aluminum gallium oxide (AlGaO3) (space group No. 161), (11-20) slab, 9.8 Å slab by HSE06 hybrid DFT → calculated band gap 3.94 eV [lab value: AlGaO3 (alloy, R-3c): band gap 6.45 eV (film, XPS energy-loss onset)]
C3 Ge1 Sn4 (space group No. 160), (11-20) slab, 7.5 Å slab by GGA-PBE → calculated band gap 0.39 eV